DFT results

With DFT-PBE, we obtain for trigonal Hf3S3SeTe2 [P31m] (remark: doubtful: it includes the strain energy of another functional's geometry) an E_f of -1.3 eV atom⁻¹.
Calculations on Au3In [Pmmn] with PBE+SOC yield an average DOS within approximately ±0.4 eV of the Fermi level of 0.315 states/eV per atom.
With PBE+D3(BJ), we obtain for the tetragonal SSeSr2 (110) surface [P4/mmm] (thickness t = 6.2 Å) an electron affinity of 1.9 eV.
Calculations on Ge substituting for Si (site 1 of 4) in TiTaSi4 [C2] (1 in 20) with DFT-r2SCAN yield a ΔE_sub of 0.5 eV.
With BLYP, we obtain for a neutral Y-site vacancy (site 2 of 2) in orthorhombic AlN4PSc2Y2 [Imm2] (supercell size: 30 atoms) a calculated energy gap between occupied and unoccupied states of 0.000 eV.
With DFT-PBEsol, we obtain for the orthorhombic B2InP3 (100) surface [Imm2] (thickness t = 3.4 Å) an ionization potential (IP) of 5.5 eV.
With DFT (LDA), we obtain for orthorhombic CdPb3Rh2 [Fmm2] an average DOS within approximately ±0.4 eV of the Fermi level of 0.503 states/eV per atom.
With PET-MAD-S 1.6 (machine-learned potential), we obtain for a neutral Si-site vacancy in hexagonal yttrium disilicide (Y-rich case, periodic cell with 24 atoms) an E_form of -1.4 eV.
Calculations on Al-site Si (site 2 of 2) in D022 vanadium trialuminide (substitution level 1/27) with SevenNet-l3i5 (machine-learned potential) yield a ΔE_sub of -0.1 eV.
With DFT-r2SCAN, we obtain for orthorhombic MoSi6TaW [Fmm2] an a-axis lattice constant of 4.571 Å, a unit-cell parameter b of 7.912 Å, a c-axis length of 13.70 Å, a ρ of 8.433 g/cm3, a mean nearest-neighbour distance of 2.618 Å and a shortest interatomic distance d_min of 2.609 Å.
With DFT (LDA), we obtain for orthorhombic AgNa2Sb [Cmcm] an E_f of -0.4 eV atom⁻¹.
Experiment gives bulk CuInSe2 (chalcopyrite, I-42d) a band gap of 1.05 eV. Calculations on the chalcopyrite copper indium selenide (110) surface (thickness t = 6.1 Å) with HSEsol yield a calculated Eg (direct) of 1.829 eV.
Measurements on Cs2ZrF6 (P-3m1) find a volume of 19.81 Å³/atom (diffraction). With PET-MAD-S 1.6 (machine-learned potential), we obtain for trigonal caesium hexafluorozirconate (Cs2ZrF6) [P-3m1] a V/N of 20 A^3/atom.
With DFT (LDA), we obtain for the (100) surface of TlGaTe2 [I4/mcm] (4.2 Å film) an electron affinity of 4.6 eV.
With r²SCAN+rVV10, we obtain for MgNSe3 [R-3] an average DOS within approximately ±0.4 eV of the Fermi level of 0.170 states/eV per atom.
Calculations on the trigonal CrN3Ti2 (10-10) surface [P-3m1] (thickness t = 10.3 Å) with DFT-PBEsol (remark: doubtful: the result may have an error that comes from the set-up or the analysis) yield a largest atomic spin magnetic moment of 1.579 μB.
With DFT-PBEsol, we obtain for O-site F (next to 2 Si) in orthorhombic O4SiSn [Cmmm] (6.25% F doping, +1% biaxial strain in the (001) plane ({001} in the parent tetragonal cell)) an a-axis lattice constant of 6.338 Å, a unit-cell parameter b of 6.503 Å, a c-axis length of 3.064 Å, a mean dopant-site bond length (CN = 2) of 1.989 Å and a relative change in mean atomic volume of 4.222 %.
With revPBE, we obtain for a slab model of the (001) surface of aluminium nitride (AlN) (≈8 Å thick, Al → Sc substitution at the outermost Al sites) an electron affinity of 1.8 eV.
Calculations on cubic BiPtSc [F-43m] with DFT (LDA) yield a V/N of 22 A^3/atom.
With DFT-r2SCAN, we obtain for triclinic Nb2O8TaV [P-1] (remark: doubtful: it includes the strain energy of another functional's geometry) a mixing energy relative to TaNb3O8 and TaV3O8 in the C2/m structure of -58.40 meV atom⁻¹.
Experiment gives undoped BaZr0.5Sn0.5O3 (alloy, Pm-3m) a band gap of 4.2 eV (UV-vis diffuse reflectance at room temperature). Calculations on In substituting for Zr in Ba2ZrSnO6 [P4/mmm] (1 in 4) with DFT-HSE06 yield a calculated maximum bandgap in the neighbourhood of the Fermi energy of 4.565 eV and a calculated energy gap between occupied and unoccupied states of 0.000 eV.
With SevenNet-0 (machine-learned potential), we obtain for HfTiN2 [Pmmn] an E_f of -1.8 eV atom⁻¹.
Calculations on a neutral Ni-on-Ru antisite in RuNiAgAl2 [I4mm] (25-atom cell) with DFT-r2SCAN yield an average DOS within approximately ±0.4 eV of the Fermi level of 0.401 states/eV per atom.
Calculations on tetragonal In3P2Sb [I-4m2] with DFT-r2SCAN yield a Hill shear modulus of 28.94 GPa, a Hill Young's modulus EH of 74.50 GPa, a c11 of 104.6 GPa, a c12 of 25.52 GPa, a c13 of 45.33 GPa and a c33 of 83.41 GPa.